MoWS3Se, ultrathin sheet by r2SCAN (remark: doubtful) → electron affinity 4.29 eV
Fe8ReW3 (space group P3m1, #156) by PBE (remark: doubtful) → density of states within about 0.4 eV of the Fermi level 1.135 states/eV per atom, spin polarisation near the Fermi level 4.21 %, largest spin moment on one atom 1.211 μB
TaB2 (tantalum diboride) (space group P63/mmc, #194) by SevenNet-0 (machine-learned potential) → volume 9.9 Å³/atom; vs measured: TaB2 (P6/mmm): volume = 8.93 Å³/atom (diffraction)
Zn2HgBeTe4 (space group C2, #5), under biaxial strain of +0.8% in the (001) plane by PBEsol → longest distance from Hg to its first shell of neighbours 2.797 Å, strain normal to the (001) plane -0.591 %
TiZrBa2O6 (space group P4/mmm, #123), under biaxial strain of +2% in the (100) plane by rigid-ion Morse (force field) → energy relative to the unstrained cell 11.31 meV/atom, mean in-plane stress, positive in tension 6.372 GPa
2H-lead(II) iodide by rev-vdW-DF2 → volume 42.3 Å³/atom; vs measured: volume = 41.79 Å³/atom (diffraction)
SnInO3Br (space group Pmmm, #47) by MACE-MPA-0 (machine-learned potential) → volume 16.6 Å³/atom
8H-silicon carbide (space group P63mc, #186), under biaxial strain of +3% in the (10-10) plane by PBEsol → calculated smallest direct gap 2.641 eV; vs measured: unstrained SiC (3C, F-43m): smallest direct gap = 6.0 eV (298 K)